Simulation summary

tetragonal BaYTe2F in P4/mmm by DFT (r2SCAN) → volume 31.9 Å³/atom
monoclinic AlVO4 in P2/c by hybrid DFT (HSE06) → volume 9.0 Å³/atom
orthorhombic SrPtGeSi2 in Fmm2 by TPSS → volume 19.3 Å³/atom
trigonal LaGa2Ge2 in P-3m1 by r²SCAN+SOC → volume 22.8 Å³/atom
wurtzite CdS in P63mc by PET-MAD-S 1.6 (machine-learned potential) → volume 25.4 Å³/atom; vs experiment: volume = 25.12 Å³/atom (diffraction)
1T-NbTe2 in P-3m1 by vdW-DF2 → volume 31.4 Å³/atom; vs experiment: NbTe2 (C2/m): volume = 26.20 Å³/atom (diffraction)
cubic HfIn3N4 in Pm-3m, ε_biax = +1.6% in the (110) plane by DFT (r2SCAN) → volume 13.0 Å³/atom
Sr2Al3Ge in Pmm2 by MS-B86bl → volume 27.5 Å³/atom
Zn3SSe2 in I-4m2, +2.4% biaxial strain in the (001) plane by PBEsol+D3 → volume 20.9 Å³/atom
monoclinic ordered Sn0.5Ge0.5 in Cm by GFN1-xTB (tight binding) → volume 28.2 Å³/atom
tetragonal Sc3Ru2Al in P4/mmm by hybrid DFT (HSE06) → volume 17.3 Å³/atom
orthorhombic BaRh2GaP in Fmm2 by r²SCAN+D3(BJ)-ATM+SOC → volume 20.4 Å³/atom
orthorhombic Y2NiZn in Amm2 by hybrid DFT (HSE06) → volume 22.1 Å³/atom
orthorhombic AgScAu2Si2 in Amm2 by PET-MAD-S 1.6 (machine-learned potential) → volume 17.4 Å³/atom
hexagonal Cu3Sn in P63/mmc, ε_biax = -1% in the (0001) plane by hybrid DFT (HSE06) → volume 14.3 Å³/atom; vs experiment: unstrained Cu3Sn (Cmcm): volume = 14.29 Å³/atom (293 K, diffraction)
triclinic ordered CuAlSTe0.5Se0.5 in P1 by PET-OMAD-S (machine-learned potential) → volume 20.8 Å³/atom
rhombohedral RbLi2As in R3m by DFT-PBEsol → volume 26.6 Å³/atom
rhombohedral ordered Mg0.2Cd0.4Zn0.4Te in R3m by PET-OMat-S (machine-learned potential) → volume 33.3 Å³/atom
trigonal In2Al4P3As3 in P3m1 by DFT (r2SCAN) → volume 23.4 Å³/atom
monoclinic ordered CuTa0.75Nb0.25O3 in C2 by DFT (r2SCAN) → volume 13.8 Å³/atom
rhombohedral As4Te3 in R-3m by hybrid DFT (HSE06) → volume 26.0 Å³/atom
hexagonal HgScAu2Si2 in P-6m2, ε_biax = +1.5% in the (0001) plane by r²SCAN+SOC → volume 18.5 Å³/atom
tetragonal BaLuF5 in P4/mmm by DFT-PBEsol → volume 13.5 Å³/atom
cubic NiSi2 in Fm-3m, ε_biax = +0.75% in the (110) plane by optPBE-vdW → volume 13.8 Å³/atom; vs experiment: unstrained NiSi2 (Fm-3m): volume = 13.17 Å³/atom (diffraction)
rhombohedral GaAl6P6As in R3m by GFN1-xTB (tight binding) → volume 21.6 Å³/atom
tetragonal InGa5P6 in P-4m2 by PET-MAD-S 1.6 (machine-learned potential) → volume 21.1 Å³/atom
orthorhombic InS in Pnnm, ε_biax = -4.5% in the (010) plane by PET-MAD-S 1.6 (machine-learned potential) → volume 23.0 Å³/atom; vs experiment: unstrained InS (Pnnm): volume = 23.29 Å³/atom (diffraction)
orthorhombic ordered TlAuSe1.5S0.5 in Amm2 by DFT-PBEsol → volume 25.5 Å³/atom
orthorhombic PrScPt2Zn in F222 by DFT (r2SCAN) → volume 20.6 Å³/atom
spinel CdIn2O4 in Fd-3m, +1.2% biaxial strain in the (111) plane by DFT-PBEsol → volume 14.0 Å³/atom; vs experiment: unstrained CdIn2O4 (Fd-3m): volume = 13.75 Å³/atom (diffraction)
tetragonal AuSO4 in I-4 by vdW-DF-cx+U → volume 13.2 Å³/atom; vs experiment: AuSO4 (Pbca): volume = 14.71 Å³/atom (diffraction)
cubic ordered Sr3Sn0.5Ge0.5O in Fm-3m by r²SCAN0 → volume 26.4 Å³/atom